Computed values

A nanosheet of CoCrCl6 (uniaxial ε = +1% along the shortest lattice translation) was studied in DFT (LDA), where its maximum spin magnetic moment on a single atom equals 2.676 Bohr magnetons.
L12 Ni3Fe [Pm-3m] (P = 2.5 GPa) was studied in EAM (force field), where its mean atomic volume equals 10.3 A^3/atom. Measurements on Ni3Fe (Pm-3m) at ambient pressure find a volume of 11.14 Å³/atom (diffraction).
orthorhombic WTiMo2Te8 [Pmm2] ([100] axis strained by +1.5%, remaining dimensions unchanged) was studied in optB88-vdW, where its DOS near EF (about ±0.4 eV) equals 0.421 states/eV per atom.
In2SeS [P-6m2] was studied in PBE+D3, where its elastic modulus C13 equals 15.01 GPa, its elastic modulus C33 equals 41.84 GPa, its elastic modulus C44 equals 9.19 GPa and its Poisson's ratio from the Hill-averaged bulk and shear moduli equals 0.287.
Within PET-MAD-S 1.6 (machine-learned potential), Ga2PAs [P3m1] (+4.5% biaxial strain in the (0001) plane, other dimensions held) is found to have a total energy per atom referenced to zero strain of 43.40 meV/atom and an average in-plane stress (tensile positive) of 6.556 GPa.
hexagonal WSeO6 [P6/mmm] was studied in DFT (LDA), where its mass density equals 5.487 g/cm3, its average nearest-neighbour interatomic distance equals 1.838 Å, its cell parameter a equals 7.163 Å, its lattice parameter c equals 7.331 Å and its ⟨dNN⟩ (Se site, 6-fold coordination) equals 1.856 Å.
Within DFT-PBE, FeSi-type RuGe (remark: doubtful: it includes the strain energy of another functional's geometry) is found to have an E_f of -0.26 eV per atom.
Within MACE-MPA-0 (machine-learned potential), rhombohedral NbGe2Sb [R3m] is found to have a mean atomic volume of 21.1 A^3/atom.
Within PBE+D3(BJ), triclinic VAsO5 [P-1] (biaxially strained by +1% in the (001) plane) is found to have a mean atomic volume of 15.3 A^3/atom. When unstrained VAsO5 (P21/c) is measured, the volume is 11.92 Å³/atom (298 K, diffraction).
monoclinic AlScGa6N8 [C2/m] was studied in PET-OMat-S (machine-learned potential), where its min. optical phonon freq. at Γ (imag. as negative) equals 103.1 cm-1.
HfCrN2 [P-6m2] was studied in DFT-PBEsol, where its bulk modulus equals 257 GPa.
Within DFT-r2SCAN, chalcopyrite LiInTe2 is found to have a mean atomic volume of 33.3 A^3/atom.
wurtzite AlAs (biaxially strained by -1.5% in the (0001) plane) was studied in PBE0, where its calculated minimum direct band gap equals 3.562 eV. In experiments on unstrained AlAs (F-43m), the smallest direct gap is 3.02 eV (at room temperature).
monoclinic W3Pt [P2/m] was studied in DFT-PBE, where its DOS near EF (about ±0.2 eV) equals 0.762 states/eV per atom.
rhombohedral MgZnSi2O6 [R3] was studied in DFT-PBEsol, where its mass density equals 4.493 g/cm3, its average nearest-neighbour interatomic distance equals 1.818 Å, its cell parameter a equals 4.755 Å, its lattice parameter c equals 13.70 Å and its ⟨dNN⟩ (Mg site, 6-fold coordination) equals 2.089 Å.
trigonal Rb3Ta2NbO9 [P-3m1] was studied in DFT-PBE, where its E_f equals -2.54 eV per atom.
TlCr2CoO6 [C2/m] was studied in PBE+U, where its maximum spin magnetic moment on a single atom equals 2.900 Bohr magnetons.
Within PET-MAD-S 1.6 (machine-learned potential), rhombohedral GaInN2 [R-3m] (biaxially strained by -1.2% in the (0001) plane) is found to have a total energy per atom referenced to zero strain of 5.096 meV/atom and an average in-plane stress (tensile positive) of -6.288 GPa.
LaB6 [Pm-3m] was studied in DFT-PBE, where its mean atomic volume equals 10.3 A^3/atom. In the lab, LaB6 (Pm-3m) shows a volume of 10.26 Å³/atom (diffraction).
Within LDA (VWN), Mo is found to have a DOS near EF (about ±0.2 eV) of 0.641 states/eV per atom and a mean Fermi speed of 7.828 10⁵ m/s.
Within MACE-MPA-0 (machine-learned potential), orthorhombic CoGe2 [Cmce] is found to have an E_f of -0.17 eV per atom.
h-BN [P63/mmc] (-2.4% biaxial strain in the (0001) plane) was studied in LDA (VWN), where its calculated minimum direct band gap equals 3.578 eV. Experiment gives BN (hexagonal (h-BN), P63/mmc) a smallest direct gap of 6.45 eV (film, doped, 300 K, photocurrent excitation spectroscopy).
Within r2SCAN+D4, tetragonal CuBr2 [P4/mmm] is found to have a mean Fermi speed of 5.053 10⁵ m/s.
Within DFT-PBE, cubic TiNbN2 [Fd-3m] is found to have an E_f of -1.35 eV per atom.
NdZnSbO [P4/nmm] was studied in DFT (LDA), where its mass density equals 7.536 g/cm3, its average nearest-neighbour interatomic distance equals 2.486 Å, its cell parameter a equals 4.052 Å, its lattice parameter c equals 9.326 Å and its ⟨dNN⟩ (Nd site, 4-fold coordination) equals 2.297 Å. In the lab, it shows a = 4.159, c = 9.454 Å (ZrCuSiAs type, tetragonal, 300 K, X-ray diffraction).
orthorhombic Zn5SSe3Te [Imm2] (biaxially strained by +3% in the (001) plane) was studied in PW91, where its calculated minimum direct band gap equals 1.134 eV.
hexagonal B3N2As [P63/mmc] was studied in DFT-HSE06, where its calculated E_gap equals 0.00 eV.
A nanosheet of WMoSe4 (biaxial in-plane strain ε = -0.8%) was studied in PET-OMat-S (machine-learned potential), where its total energy per atom referenced to zero strain equals 1.661 meV/atom and its mean in-plane stress (σxx + σyy)/2 (negative in compression) equals -1.059 N/m.
Within PBE+U, cubic PbZrO3 is found to have a calculated minimum direct band gap of 2.437 eV.
Within DFT (LDA), Tl [P63/mmc] is found to have a DOS near EF (about ±0.2 eV) of 0.393 states/eV per atom, an intraband plasma frequency ωp (isotropic average) of 8.046 eV, an ωp (basal plane) of 7.527 eV, an intraband plasma frequency ωp (E ∥ c) of 8.994 eV, a bulk resistivity × MFP, directional mean of 10.44 10⁻¹⁶ Ω m² and a ρλ perpendicular to the c-axis of 11.93 10⁻¹⁶ Ω m².
tetragonal WO3 [P4/nmm] was studied in WC (remark: doubtful), where its electron band mass equals 0.24 m0. In experiments on WO3 (P21/c), the electron mass is 0.9 m_e (298 K, approximate value).
Within DFT-r2SCAN, trigonal VMoSe3Te [P3m1] is found to have a DOS near EF (about ±0.2 eV) of 0.157 states/eV per atom, a spin polarization near EF of 27.78 % and a maximum spin magnetic moment on a single atom of 1.203 Bohr magnetons.